crystal & space group & case & method & remark & result & measured \\
\hline
MnTe2 & Pa-3 & on the lattice of RuTe2 & GGA-PBE & doubtful & DOS within ~0.4 eV of E$_{F}$ 0.880 states/eV per atom & - \\
ordered Hf$_{0.5}$Ti$_{0.5}$O$_{2}$ & Pmmm, #47 & +6.75% shear strain between [001] and [100] & PBE0 & - & calculated E$_{g}$ 4.0 eV & Hf0.5Ti0.5O2 (orthorhombic, Pbcn): optical gap 3.42 eV (film, as deposited, indirect allowed transition, XPS Hf:Ti 0.48:0.52, optical absorption) \\
SnBi$_{4}$Te$_{7}$ & P-3m1, #164 & - & HSE06@PBE & doubtful: the step to a band edge, which was taken from another method's bands, may not hold here & calculated E$_{g}$ 0.6 eV & - \\
Hf$_{2}$ZrO$_{6}$ & P-3m1, #164 & - & GGA-PBEsol & - & calculated E$_{g}$ 3.5 eV & - \\
TiSnS$_{2}$Se$_{2}$ & Pm, #6 & - & PBE+D3(BJ) & - & mass density 4.827 g/cc; mean nearest-neighbor separation 2.507 Å; cell parameter a 5.866 Å; unit-cell parameter b 3.536 Å; c-axis length 6.446 Å; β (conventional cell) 90.41 deg & - \\
rutile VO2 & P42/mnm & - & GGA-PBE & - & atomic volume 10 A^3/atom & volume 9.77 Å³/atom (diffraction) \\
KLaSiS$_{4}$ & P2$_{1}$/m, #11 & -0.5% uniaxial strain along [100] & BLYP+D3(BJ) & doubtful & harmonic average of the effective mass of holes over crystal directions 0.736 m_e & - \\
WMoS3Se & Cm & +1.5% biaxial strain in the (100) plane & HSE06@PBE & - & calculated E$_{g}$ 1.1 eV & - \\
MgCd3Zn2S6 & P3m1 & - & PET-OMat-S+D3(BJ) (machine-learned potential) & - & wavenumber of the lowest-lying optical phonon at the Brillouin zone centre (negative if imaginary) 27.49 cm⁻¹ & - \\
La$_{2}$O$_{3}$ & P6/mmm, #191 & started as P-62m & MACE-MPA-0 (machine-learned potential) & - & E − E(Ia-3) 265.2 meV atom⁻¹ & - \\
BaFeO$_{3}$ & Pm-3m, #221 & spins ferromagnetic & WC & - & DOS within ~0.4 eV of E$_{F}$ 0.246 states/eV per atom; spin polarization near the Fermi level -22.51 %; maximum site-projected spin moment 2.817 μ_B & - \\
Ba3ZnP2S & P4/mmm & - & PBE+D3(BJ) & - & formation enthalpy -1.3 eV atom⁻¹ & - \\
ordered BiTe$_{0.5}$Se$_{0.5}$ & R-3m, #166 & - & optB88-vdW & - & calculated E$_{g}$ 0.0 eV & - \\
KLaRu$_{2}$O$_{6}$ & I-42m, #121 & +1.5% biaxial strain in the (001) plane, other dimensions held & LAK & - & DOS within ~0.2 eV of E$_{F}$ 0.308 states/eV per atom; spin polarization near the Fermi level -85.52 %; maximum site-projected spin moment 1.436 μ_B & - \\
KLaHf$_{2}$Se$_{6}$ & P4/mmm, #123 & at 8 GPa & GGA-PBE & - & relative volume variation -9.642 % & - \\
Ti4Co3Ni5Sn4 & P-43m & - & DFT-LDA & doubtful: the average over energy may be far from the value at the Fermi level itself, and can even change the other way & DOS within ~0.4 eV of E$_{F}$ 0.893 states/eV per atom & - \\